Computed values

formula	symmetry	system	functional	remark	volume [Å³/atom]	experimental value
ZnNaCsS₂	No. 15	uniaxial strain ε = +3% along [100]	MACE-MPA-0+D3(BJ) (machine-learned potential)	-	26	-
HgCu₂GeSe₂Te₂	No. 38	-	GGA-PBEsol	-	25	-
MoAg₂MgSe₄	No. 82	-	HSE12s	not the ground state	27	-
HfTiMo2Si8	P2	-	r²SCAN	-	14	-
AgSc₅SeS₇	No. 160	-	GGA-PBEsol	-	22	-
Y2Ag2MgGa2	P1	Cm order	r²SCAN	-	21	-
Rh₈HfCd₃	No. 156	-	r2SCAN+rVV10+SOC	-	16	-
L11 PtCu	R-3m	-	r²SCAN	-	14	-
Zr₃Sr₂O₈	No. 12	pressurized to 4 GPa	rigid-ion Morse (force field)	-	15	-
AgPtK₅O₂	No. 123	-	GGA-PBEsol	-	29	-
Mg4La4Zn3CdIn4	P-43m	-	r²SCAN	-	25	-
Ga₂NiFe₄	No. 166	(0001) biaxial strain, ε = -0.75%	GGA-PBEsol	-	11	-
Mo3S4	R-3	at 3 GPa	SOGGA	-	18	Mo3S4 (R-3) at ambient pressure: volume = 18.99 Å³/atom (diffraction)
Ag₂Co₄WTi	No. 115	-	GGA-PBEsol	-	13	-
Ta₂AuCuAg₄Te₈	No. 119	-	PET-OMat-S (machine-learned potential)	-	32	-
Ba4AsS3	Pm-3m	+2.4% biaxial strain in the (111) plane	PET-MAD-S 1.6 (machine-learned potential)	-	35	-
TiMg₂SiN₄	No. 26	-	TM	-	11	-
Hg₆Mg₂S₅Se₃	No. 156	(112̄0) biaxial strain, ε = +2.4%	MACE-MPA-0+D3(BJ) (machine-learned potential)	-	27	-
HRhS₂	No. 31	(010) biaxial strain, ε = -1.6%	LDA	-	15	-
BiY₄Sb₃	No. 65	pressurized to 2 GPa	r²SCAN	-	29	-
CsCl-type ScAg	-	-	r²SCAN	-	20	volume = 19.86 Å³/atom (diffraction)
MoZr₃Se₆	No. 148	-	GGA-PBEsol	-	21	-
Ir₃Si₂	No. 164	(0001) biaxial strain, ε = -1%	GGA-PBEsol	-	14	-
CaAu2Sn7	I4/mmm	-	r2SCAN+rVV10	-	26	-
NiCaSi₂	No. 194	uniaxial strain ε = +1% along [0001]	r²SCAN	-	17	-
La3Pd2Ge4	C2/m	+0.5% uniaxial strain along [010]	GGA-PBEsol	-	22	-
Zr₂PbBaO₆	No. 25	-	GGA-PBEsol	-	15	-
In2Al2NAs3	P3m1	-	GFN1-xTB (tight binding)	-	22	-
SnInCu₂	No. 59	P21/m symmetry prior to optimization	PET-OMat-S (machine-learned potential)	-	19	-
Sn₂AuCu₅	No. 38	(001) biaxial strain, ε = -0.75%	GGA-PBEsol	-	15	-
ZnHgSb	P63mc	-	SevenNet-0 (machine-learned potential)	-	26	-
Ni₄Mn₂NbTa	No. 123	uniaxial strain ε = -0.5% along [001]	MACE-MPA-0 (machine-learned potential)	-	13	-